First-principles data

formula; symmetry; case; functional; remark; result; measured
ordered ScGa0.5Al0.5O3; R3, no. 146; -; DFT-LDA; doubtful: it includes the strain energy of another functional's geometry; ΔEf -3.3 eV atom⁻¹; -
SnTiN2Cl2; Pmm2, no. 25; -; SevenNet-0+D3(BJ) (machine-learned potential); -; ΔEf -1.0 eV atom⁻¹; -
ordered In0.5Al0.5Sb; P3m1, no. 156; -1% uniaxial strain along [11-20]; DFT-LDA; -; average electron effective mass 0.06 m_0; -
SnPbTe2; P4/nmm; -; DFT-LDA; without LO-TO splitting; highest optical phonon frequency at Γ 104 1/cm; Pb0.5Sn0.5Te (alloy, cubic rocksalt, Fm-3m): highest zone-centre phonon 29.04 cm⁻¹ (5 K, inelastic neutron scattering)
Si2SbAsTe5; P3m1, no. 156; -; LAK; doubtful: it includes the strain energy of another functional's geometry; ΔEf 0.3 eV atom⁻¹; -
Mo3VS7Se; P3m1, no. 156; -; rev-vdW-DF2; -; "lattice parameter a 3.183 Å; c 24.57 Å; mass density 4.946 g/cm³; average nearest-neighbor distance 2.407 Å; shortest Se–neighbor distance in the first coordination shell 2.526 Å; longest Se bond length in the first coordination shell 2.526 Å"; -
Ti2InCN2; Cm, no. 8; +2% uniaxial strain along [100], other dimensions held; DFT (PBE); -; "strain-induced change in total energy 2.528 meV per atom; uniaxial stress σ (positive in tension) 3.661 GPa"; -
Pb2InN; Cmcm, no. 63; -; PET-MAD-S 1.6 (machine-learned potential); -; volume 24 Å³ per atom; -